[MACE-MPA-0 (machine-learned potential)] Ba3Al2Si2 [No. 71]: volume = 31.3 Å³ per atom [measured: volume 29.86 Å³/atom (diffraction)]
[PBEsol] LaYP2O8 [No. 119], neutral missing O atom (v(O)) (site 1 of 2), 36-atom cell, μi = μi(pure element): formation enthalpy = 4.97 eV
[r2SCAN] Ca2Si [No. 225], (111) facet, 12.4-Å-thick slab: CBM depth below vacuum = 1.97 eV
[SevenNet-0 (machine-learned potential)] NbSbO5 [Cmc21]: Debye characteristic temperature from elastic data = 316.7 K